DFT results

r²SCAN gives Bi substituting for Ta (3-fold site) in Ta3CN2 (Amm2) (16.7% Bi) a density of states within about 0.4 eV of the Fermi energy of 0.332 states/eV per atom. r²SCAN predicts that a sheet of WMoSe4 (Pmma) (1 layer) has a calculated min. direct gap of 1.651 eV. Experimentally, bulk WMoSe4 (alloy, P63/mmc) has a smallest direct gap of 1.56 eV (optical absorption at room temperature).